Task: estimate the r²SCAN+rVV10 result for Sc4GaN5 (C2/m, No. 12).
Answer: volume 11.0 Å³ per atom

Task: estimate the LDA result for MgZnSe2 (R-3m, No. 166).
Answer: volume 19.1 Å³ per atom

Task: estimate the r2SCAN result for InGaAlP3 (Cm, No. 8).
Answer: volume 22.0 Å³ per atom

Task: estimate the LDA result for TaTiSi2 (Cmmm, No. 65) (+1.6% (010) biaxial strain).
Answer: volume 14.8 Å³ per atom

Task: estimate the r2SCAN result for Sn2GeSiO8 (Pmmm, No. 47) (+2% (100) biaxial strain).
Answer: volume 10.7 Å³ per atom

Task: estimate the PET-MAD-S 1.6 (machine-learned potential) result for CuCd2GaS4 (I-42m, No. 121) (-2.4% (100) biaxial strain).
Answer: volume 21.5 Å³ per atom

Task: estimate the PET-OMat-S (machine-learned potential) result for Ni2GeSi (Pmn21) (-2% biaxial strain in the (010) plane).
Answer: volume 12.6 Å³ per atom

Q: What does bond-order (force field) give for CdZnTe2 (R3m)?
A: The volume is 30.7 Å³ per atom.

Task: estimate the MACE-MPA-0 (machine-learned potential) result for PdNiGeSi (Pm, No. 6) (uniaxial [100] strain of +0.8%).
Answer: volume 14.2 Å³ per atom

Experiment gives GaAsO4 (P3121) a volume of 13.61 Å³/atom (173 K, diffraction).
Task: estimate the PBEsol result for alpha-quartz-type GaAsO4 (P3_121, No. 152).
Answer: volume 13.8 Å³ per atom

Q: What does PBEsol give for Al2NP (R3m) (-1% uniaxial strain along [1-100])?
A: The volume is 14.9 Å³ per atom.

Q: What does r²SCAN+D3(BJ) give for TaAsI (P-6m2)?
A: The volume is 23.8 Å³ per atom.

Task: estimate the PET-OMat-S+D3(BJ) (machine-learned potential) result for GeSi5N8 (Pm).
Answer: volume 10.8 Å³ per atom

Task: estimate the PET-OMat-S (machine-learned potential) result for Sr2ZrHfO6 (P4/mmm) (at 4 GPa).
Answer: volume 14.0 Å³ per atom

Task: estimate the MACE-MPA-0 (machine-learned potential) result for Fe3Mn6GeSi2 (P-3m1, No. 164) (-2.25% (0001) biaxial strain).
Answer: volume 11.0 Å³ per atom

Task: estimate the PBEsol result for HfSnGe2O8 (Cmm2, No. 35) (-1.2% (010) biaxial strain).
Answer: volume 10.6 Å³ per atom